DFT results

| formula | symmetry | system | functional | remark | result | experiment |
|---|---|---|---|---|---|---|
| Bi1 K1 S1 Te1 | P21/m | - | HSE | - | calculated Eg (direct) 2.18 eV; calculated Eg (with SOC) 1.01 eV | - |
| Mg21Ti6O26 | Fm-3m | - | DD-RSH-CAM | - | calculated difference between the lowest direct and fundamental band gaps (E_dir − Eg) in DD-RSH-CAM 0.00 eV | - |
| Cu1 K1 Sn1 Te2(201) surface | Pnma | - | r²SCAN+rVV10 | may be polar | E_surf 0.28 J m-2 | - |
| YBiW2O9 | C2/c | - | r²SCAN | - | density 6.59 g cm⁻³; energy above the convex hull of competing phases 37 meV/atom; atomization energy per atom 6.16 eV per atom | - |
| Ge16 Mn1 Mo1 O48 Si6 | P1 | - | r²SCAN | - | formation energy -2.06 eV per atom | - |
| Te2SO7 | Pmn21 | (120) surface | r²SCAN+rVV10 | - | E_surf 0.47 J m-2 | - |
| Hf1 Mo7(011) surface | C2/m | - | r²SCAN | - | E_vac − EF 4.46 eV | - |
| Al2 As4 K1 S10 Tl1 | P1 | Ge-for-As substitution (Ge_As) | the study of a defect (r²SCAN, against HSE06's band edges, with one trapped carrier's self-interaction removed) | - | dopant defect formation energy with EF at the centre of the gap 1.14 eV | - |
| Sm4Cd2PdPtO12 | R3 | - | derived from HSE06, and from the study of doping limits (r²SCAN, against HSE06's band edges) | - | width of the Fermi-level window between the doping limits 0.88 eV | - |
| Ca3 O1 Si1 | P63/mmc | - | HSE | - | formation energy -1.45 eV per atom | - |
| B2 N4 Sr3(110) surface | Pm-3m | - | r²SCAN | - | E_surf 1.05 J m-2 | - |
| Ir8 Tl1 W1 | I4/mmm | - | r²SCAN | - | density 19.69 g cm⁻³; energy above the convex hull of competing phases 115 meV/atom; atomization energy per atom 6.74 eV per atom; D(EF) 0.66 per eV per atom | - |
| Ag1 Cu2 K1 Na2 P2 | C2/m | - | r²SCANh | - | formation energy -0.44 eV per atom | - |
| Ba3 O4(11-20) surface | P63mc | - | r²SCAN | - | E_surf 0.48 J m-2 | - |
| N4 O1 Y5 | I4/m | - | r²SCAN | - | surface energy of the most stable facet and termination 1.17 J m-2; work function of the most stable termination of the lowest-energy surface 2.25 eV | - |
| cristobalite SiO2 | P41212 | - | r²SCAN+rVV10 | - | K0 18 GPa | bulk modulus 16.4 GPa (Hill average of Brillouin-scattering elastic constants) |
| RbBiO3 | Fd-3m | - | r²SCAN | - | density 6.59 g cm⁻³; energy above the convex hull of competing phases 32 meV/atom; atomization energy per atom 3.54 eV per atom | - |
| Ag1 Nb2 Se4(001) surface | Cmcm | - | r²SCAN | - | E_vac − EF 3.79 eV | - |
| Co5 Fe3 Sc4 | P-6m2 | - | r²SCAN | - | mean energy for a set of vacant lattice sites 2.08 eV | - |
| Bi15 Mg8 Pb1 Te32 | Cm | - | r²SCAN+rVV10 | - | K0 34 GPa | - |
| I3 In1 Mg1 | Cmcm | - | r²SCAN | - | calculated energy gap 2.90 eV | - |
| ordered Sr0.5Ca0.5I2(100) surface | P212121 | - | r²SCAN+rVV10 | - | E_surf 0.30 J m-2 | - |
| Co2 O6 Te1 | R-3 | - | r²SCAN+U+rVV10 | - | rigidity modulus 57 GPa; modulus of elasticity 139 GPa | - |
| Bi1 Se2 | C2/m | - | G0W0 with spin-orbit coupling | - | calculated energy gap 0.79 eV | - |